First-principles data

GGA-PBEsol run on silver tantalate (AgTaO3) in R-3c, +4.5% uniaxial strain parallel to [1-100] finished: volume = 12.0 Å³ per atom [lab value: unstrained AgTaO3 (R3c): volume = 12.10 Å³/atom (diffraction)]
GGA-PBEsol run on C3Hf4N in Cmmm finished: density of states within about 0.2 eV of the Fermi level = 0.166 states/eV per atom
SevenNet-l3i5 (machine-learned potential) run on Li2PtZn in P4/mmm finished: volume = 14.5 Å³ per atom
MACE-MPA-0 (machine-learned potential) run on strontium metagermanate (SrGeO3) in R32, at a pressure of 15 GPa finished: lowest optical phonon at the zone centre (negative if imaginary) = -66.65 cm⁻¹
WC run on Mg4O8TiZr in C2/m, +4.5% uniaxial strain parallel to [001] finished: calculated smallest direct gap = 2.978 eV
rev-vdW-DF2 run on CdIn in R-3m finished: volume = 24.5 Å³ per atom
Stillinger-Weber (force field) run on CdS5SeZn5 in P3m1 finished: lowest optical phonon at the zone centre (negative if imaginary) = 42.37 cm⁻¹
SevenNet-l3i5 (machine-learned potential) run on AuCu4Y in F-43m, (001)-plane biaxial strain: +4.5% finished: volume = 15.7 Å³ per atom
GGA-PBEsol run on FePtPdNi in Pmmm, +0.75% biaxial strain in the (010) plane finished: longest distance from Fe to its first shell of neighbours = 2.683 Å, strain normal to the (010) plane = -0.862 %
PET-OMat-S (machine-learned potential) run on Al3AsBi2 in P3m1, keeping the Al3AsSb2 lattice finished: lowest optical phonon at the zone centre (negative if imaginary) = 28.10 cm⁻¹
rSCAN run on zirconium monosilicide (ZrSi) in Cmmm, keeping the TiSi lattice finished: density of states within about 0.2 eV of the Fermi level = 0.318 states/eV per atom
optB86b-vdW run on hcp ruthenium metal in P6_3/mmc, (0001) plane strained biaxially by +2.25%, remaining dimensions unchanged (remark: without LO-TO splitting) finished: highest zone-center phonon frequency = 245 cm⁻¹
optB88-vdW run on SSe3TaW in P3m1 finished: density of states within about 0.2 eV of the Fermi level = 0.438 states/eV per atom
optB88-vdW run on MoSi2Ti in Pmc2_1, (100)-plane biaxial strain: +0.75% finished: calculated band gap = 0.00 eV
r²SCAN run on ClPPd2Sb2 in P2_1 finished: formation energy = -0.38 eV per atom
DFT-LDA run on ZrTiSi2 in Cmmm finished: lowest optical phonon at the zone centre (negative if imaginary) = 71.90 cm⁻¹